{"compound": "monoclinic V3Ca2O8", "space_group": "#12", "system": "transition: Curie", "method": "HSE06 fit to orders", "mean-field Curie temperature by the fit to orders in HSE06 [K]": 33, "Curie-Weiss temperature by the fit to orders in HSE06 [K]": 31, "magnon bandwidth by the fit to orders in HSE06 [meV]": 34, "spin-wave stiffness by the fit to orders in HSE06 [meV Å²]": 14}
{"compound": "K2Cu(CO3)2", "space_group": "Fdd2", "system": "transition: Curie", "method": "HSE06 fit to orders", "mean-field Curie temperature by the fit to orders in HSE06 [K]": 7, "Curie-Weiss temperature by the fit to orders in HSE06 [K]": 7, "magnon bandwidth by the fit to orders in HSE06 [meV]": 8, "spin-wave stiffness by the fit to orders in HSE06 [meV Å²]": 13}
{"compound": "double perovskite MoLa2LiO6", "system": "transition: Curie", "lab value": "Curie-Weiss temperature -45 K (from the Curie regime above about 150 K, from the magnetic susceptibility)", "method": "HSE06 fit to orders", "mean-field Curie temperature by the fit to orders in HSE06 [K]": 6, "Curie-Weiss temperature by the fit to orders in HSE06 [K]": 6, "magnon bandwidth by the fit to orders in HSE06 [meV]": 6, "spin-wave stiffness by the fit to orders in HSE06 [meV Å²]": 11}
{"compound": "orthorhombic VSnO4", "space_group": "#65", "system": "transition: Curie", "method": "HSE06 fit to orders", "mean-field Curie temperature by the fit to orders in HSE06 [K]": 38, "Curie-Weiss temperature by the fit to orders in HSE06 [K]": 38, "magnon bandwidth by the fit to orders in HSE06 [meV]": 46, "spin-wave stiffness by the fit to orders in HSE06 [meV Å²]": 8}
{"compound": "CaLaFeWO6", "space_group": "Pc", "system": "transition: Curie", "method": "HSE06 fit to orders", "mean-field Curie temperature by the fit to orders in HSE06 [K]": 202, "Curie-Weiss temperature by the fit to orders in HSE06 [K]": -107, "magnon bandwidth by the fit to orders in HSE06 [meV]": 107, "spin-wave stiffness by the fit to orders in HSE06 [meV Å²]": 158}